Simulation summary

In experiments on undoped PbS0.5Se0.5 (alloy, Fm-3m), the band gap is 0.33 eV (300 K). At the PBE level, neutral sulfur on the selenium site in rhombohedral ordered PbS0.5Se0.5 [R-3m, #166] (28-atom cell) shows a computed widest gap near the Fermi level of 0.489 eV and a computed gap between filled and empty levels of 0.489 eV.
According to r2SCAN, orthorhombic In3AlP2As2 [Pmm2, #25] has a computed widest gap near the Fermi level of 1.033 eV and a computed gap between filled and empty levels of 1.033 eV.
At the HSE06@PBE level, a neutral oxygen vacancy (site 3 of 4) in trigonal Mg4GeSiO8 [P3m1, #156] (28-atom cell) shows a computed widest gap near the Fermi level of 4.601 eV and a computed gap between filled and empty levels of 4.601 eV.
As measured, undoped BaS (NaCl structure, Fm-3m) has a band gap of 3.81 eV (2 K, indirect, X-Gamma). According to PBEsol, the neutral copper interstitial in B1 BaS (32-atom cell) has a computed widest gap near the Fermi level of 1.553 eV and a computed gap between filled and empty levels of 0.000 eV.
As measured, undoped Si3N4 (amorphous) has a band gap of 5.0 eV (298 K). According to r2SCAN+D3(BJ), a neutral silicon vacancy in willemite-II Si3N4 (28-atom cell) has a computed widest gap near the Fermi level of 3.242 eV and a computed gap between filled and empty levels of 0.504 eV.
At the PBE0@PBE level, K2SeS2 [Cc] shows a computed widest gap near the Fermi level of 2.697 eV and a computed gap between filled and empty levels of 2.697 eV.
At the PBE level, neutral germanium on the silicon site (site 2 of 3) in monoclinic ordered Ge0.7Si0.3 [Cm, #8] (30-atom cell) shows a computed widest gap near the Fermi level of 0.357 eV and a computed gap between filled and empty levels of 0.357 eV.
According to HSE06, V substituting for Zr (4-fold site) in Zr3GeO8 [I-42m] (16.7% V) (remark: doubtful) has a computed widest gap near the Fermi level of 2.977 eV.
When W0.5Mo0.5S2 (alloy, P63/mmc) is measured, the band gap is 1.4 eV (photoluminescence at ambient conditions). At the PW91 level, hexagonal ordered W0.5Mo0.5S2 [P-6m2, #187] shows a computed widest gap near the Fermi level of 0.898 eV and a computed gap between filled and empty levels of 0.898 eV.
According to PBEsol, an ultrathin sheet of BiSb3Se4Te2 has a computed widest gap near the Fermi level of 0.818 eV and a computed gap between filled and empty levels of 0.818 eV.
At the HSE06 level, an indium-for-germanium substitution (site 3 of 4) in monoclinic Ge2SiN4 [Pm, #6] (1 in 12) shows a computed widest gap near the Fermi level of 3.089 eV, a computed gap between filled and empty levels of 0.259 eV, a net spin moment of the cell of 1 μB and a largest spin moment on one atom of 0.380 μB.
At the MS2 level, Cs2PtF6 [Fm-3m] shows a computed widest gap near the Fermi level of 3.365 eV and a computed gap between filled and empty levels of 3.365 eV.
At the r2SCAN level, a bismuth-for-tin substitution in trigonal HfSnS2Se2 [P3m1, #156] (1 in 4) (remark: doubtful: the moment doesn't fit the electron count, so bands are partly filled on this k-mesh) shows a computed widest gap near the Fermi level of 0.305 eV and a computed gap between filled and empty levels of 0.000 eV.
Experimentally, undoped BN (hexagonal (h-BN), P63/mmc) has a band gap of 5.8 eV (reflection). At the PBEsol level, a germanium-for-boron substitution in wurtzite BN (1 in 18) shows a computed widest gap near the Fermi level of 4.525 eV and a computed gap between filled and empty levels of 0.000 eV.
At the HSEsol level, NbPO5 [P4/nmm] shows a computed widest gap near the Fermi level of 4.736 eV and a computed gap between filled and empty levels of 4.736 eV.
At the HSE06@PBE level, a neutral O vacancy (site 2 of 3) in GeSi3O8 [Cmmm] (24-atom cell) shows a computed widest gap near the Fermi level of 4.255 eV and a computed gap between filled and empty levels of 4.255 eV.
According to PBE, HfZrTi2O8 [Cmm2] has a computed widest gap near the Fermi level of 2.264 eV and a computed gap between filled and empty levels of 2.264 eV.
At the LDA level, the neutral lithium self-interstitial in rhombohedral Li2HfWO6 [R3, #146] (40-atom cell) shows a computed widest gap near the Fermi level of 2.776 eV and a computed gap between filled and empty levels of 0.000 eV.
At the r2SCAN level, monoclinic Hg2ZnTe3 [C2, #5] shows a computed widest gap near the Fermi level of 0.868 eV and a computed gap between filled and empty levels of 0.868 eV.
In the lab, LiTaO3 (R3c) shows an optical gap of 4.64 eV (single crystal, optical absorption). According to HSE06@PBE, ferroelectric LiTaO3 [R3c] has a computed widest gap near the Fermi level of 5.678 eV and a computed gap between filled and empty levels of 5.678 eV.
According to PBE, a carbon-for-nitrogen substitution (site 2 of 2) in a sheet of ScNbN2Br2 (12.5% C) (remark: doubtful: the moment doesn't fit the electron count, so bands are partly filled on this k-mesh) has a computed widest gap near the Fermi level of 0.590 eV and a computed gap between filled and empty levels of 0.000 eV.
In experiments on CdTe (phase not stated), the band gap is 1.44 eV (298 K, one of two phases listed, phase not identified). At the HSE06@PBE level, trigonal CdTe [P3m1, #156] shows a computed widest gap near the Fermi level of 1.569 eV and a computed gap between filled and empty levels of 1.569 eV.
According to r2SCANh, neutral aluminum on the arsenic site in rhombohedral ordered AlP0.5As0.5 [R3m, #160] (under +1.2% of biaxial strain in the (0001) plane ({111} on the underlying cubic axes), 28-atom cell) (remark: doubtful) has a computed widest gap near the Fermi level of 0.793 eV.
Measurements on undoped CdSe (P63mc) find a band gap of 1.7 eV (300 K). According to HSE06@PBE, the neutral oxygen interstitial in wurtzite CdSe [P63mc, #186] (36-atom cell) (remark: doubtful: the step to a band edge, which was taken from another method's bands, may not hold here) has a computed widest gap near the Fermi level of 1.500 eV and a computed gap between filled and empty levels of 1.500 eV.